Compound & Space group & Case & Functional & Result & lab value \\
\hline
cesium rubidium cadmium chloride CsRb3Cd4Cl12 & Pm & - & r2SCAN+rVV10 & heat of formation -1.82 eV per atom & - \\
Ba4Sc2Hf2O11 & Ima2 & - & r²SCAN & modulus of rigidity (G) 69 GPa; Young's modulus E 175 GPa & - \\
zinc aluminum boride Zn6Al10B & R3m & - & r²SCAN & ρ_calc 4.36 g/cc; formation energy ΔE_cp relative to the most competing phases 107 meV/atom; cohesive energy 2.90 eV per atom; Fermi-level density of states 0.31 per eV per atom & - \\
TiTa2CN2 & P63/mmc & - & r²SCAN & magnetic moment per atom 0.00 μB/atom & - \\
cesium sodium aluminum arsenide Cs2NaAlAs2 & Ibam & - & r2SCAN+rVV10 & heat of formation -0.75 eV per atom & - \\
Hf3Si2As4(001) surface & Pmmn & - & r²SCAN & WF 5.26 eV & - \\
double perovskite Ca2ScTaO6 & - & - & PBE0 & E_g (PBE0) 6.21 eV & - \\
LaBi2O4I & P4/mmm & - & r2SCAN+rVV10 & average volume per atom 19.3 Å3/atom & volume 19.32 Å³/atom (diffraction) \\
zirconium indium nitride Zr4InN & P2/m & - & r²SCAN & bulk modulus 122 GPa & - \\
calcium lutetium germanide Ca5LuGe3 & Imm2 & - & GGA-PBEsol & modulus of rigidity (G) 26 GPa; Young's modulus E 64 GPa & - \\
strontium tantalum oxide SrTa2O6 & I4/mmm & (110) surface plane & r²SCAN & surface energy 1.14 J/m^2 & - \\
Ca3(BO3)P & P63/mmc & - & r²SCAN & modulus of rigidity (G) 49 GPa; Young's modulus E 119 GPa & - \\
Ta2Os5GeB2 & P4/mbm & - & r²SCAN & average volume per atom 13.0 Å3/atom & - \\
magnesium palladium hafnium nitride Mg15PdHf16N32 & I-4m2 & - & r²SCAN & modulus of rigidity (G) 151 GPa; Young's modulus E 362 GPa & - \\
intermetallic Na2La2Th5 & P-3m1 & - & r2SCAN+rVV10 & ρ_calc 8.22 g/cc; formation energy ΔE_cp relative to the most competing phases 30 meV/atom; cohesive energy 4.69 eV per atom; Fermi-level density of states 0.98 per eV per atom & - \\
intermetallic NiPd3Hg2Al3 & Amm2 & - & r²SCAN & heat of formation -0.60 eV per atom & - \\